Computed values

| Crystal | Space group | measured | Theory | Result |
|---|---|---|---|---|
| In<sub>3</sub>AuIr<sub>2</sub>Y<sub>3</sub> | P-62m, hexagonal | - | PBEsol+SOC | electron–phonon coupling constant λ 0.52; partial λ of the lowest three phonon branches relative to λ<sub>tot</sub> 23 %; superconducting transition temperature 1.0 K; T<sub>c</sub> (anisotropic) 1.1 K; McMillan T<sub>c</sub> 1.1 K; superconducting transition temperature from the Allen–Dynes formula 1.2 K |
| NbSiAs | P4/nmm | superconducting temperature = 8.2 K | r2SCAN meta-GGA | electron–phonon coupling constant λ 0.16; partial λ of the lowest three phonon branches relative to λ<sub>tot</sub> 26 %; superconducting transition temperature 0.00 K; T<sub>c</sub> (anisotropic) 0.00 K; renormalized Sommerfeld coefficient γ<sub>0</sub>(1 + λ<sub>ep</sub>) 1.2 mJ/(K² mol of formula units); N(E<sub>F</sub>) for both spins 0.15 per eV per atom |